[PET-OMat-S (machine-learned potential)] Pb2ZnSeTe2 [P-3m1, #164] (remark: without LO-TO splitting): ω_max(Γ) = 144 1/cm
[MACE-MPA-0+D3(BJ) (machine-learned potential)] KGaGeO4 [P63, #173] (remark: without LO-TO splitting): ω_max(Γ) = 918 1/cm
[MEAM (force field)] TiAl [P4/nmm], -0.5% uniaxial strain along [100] (remark: without LO-TO splitting): ω_max(Γ) = 358 1/cm
[PBEsol+D3(BJ)] CaSnO2 [P4mm] (remark: doubtful: it relaxed to a cell whose proportions differ from the given one's by over 8%; without LO-TO splitting): ω_max(Γ) = 441 1/cm
[DFT (PBEsol)] 4H-carborundum, biaxial ε_∥ = -4.5%, (0001) plane (remark: without LO-TO splitting): ω_max(Γ) = 960 1/cm [lab value: unstrained SiC (3-layer polytype, F-43m): highest zone-centre phonon = 795 cm⁻¹ (Raman)]
[SevenNet-0 (machine-learned potential)] TaNbMo4 [F-43m] (remark: without LO-TO splitting): ω_max(Γ) = 269 1/cm
[DFT (PBE)] MgPbO3 [R3c] (remark: without LO-TO splitting): ω_max(Γ) = 537 1/cm
[MACE-MPA-0 (machine-learned potential)] vanadium(IV) selenide, two-dimensional crystal (remark: without LO-TO splitting): ω_max(Γ) = 314 1/cm
[PET-MAD-S 1.6 (machine-learned potential)] CsCl-type RuTa (remark: without LO-TO splitting): ω_max(Γ) = 168 1/cm
[PET-OMat-S+D3(BJ) (machine-learned potential)] Mo2S3Te [P3m1] (remark: without LO-TO splitting): ω_max(Γ) = 448 1/cm
[DFT (PBE)] hexagonal lanthanum tribromide [P63/m, #176] (remark: without LO-TO splitting): ω_max(Γ) = 149 1/cm
[SevenNet-0 (machine-learned potential)] LuAgOS [I-4m2] (remark: without LO-TO splitting): ω_max(Γ) = 377 1/cm
[EAM (force field)] CoCuAg2 [P4/mmm, #123] (remark: without LO-TO splitting): ω_max(Γ) = 225 1/cm
[DFT (PBEsol)] rock-salt indium monoantimonide (remark: without LO-TO splitting): ω_max(Γ) = 109 1/cm [lab value: InSb (zinc blende, F-43m): highest zone-centre phonon = 180 cm⁻¹ (Raman spectroscopy)]
[DFT (PBEsol)] Fe2P-type barium dichloride, under uniaxial strain of -1.5% in the [11-20] direction (remark: without LO-TO splitting): ω_max(Γ) = 223 1/cm
[SevenNet-l3i5 (machine-learned potential)] ordered ZnSn0.5Ge0.5O3 [R3, #146] (remark: without LO-TO splitting): ω_max(Γ) = 657 1/cm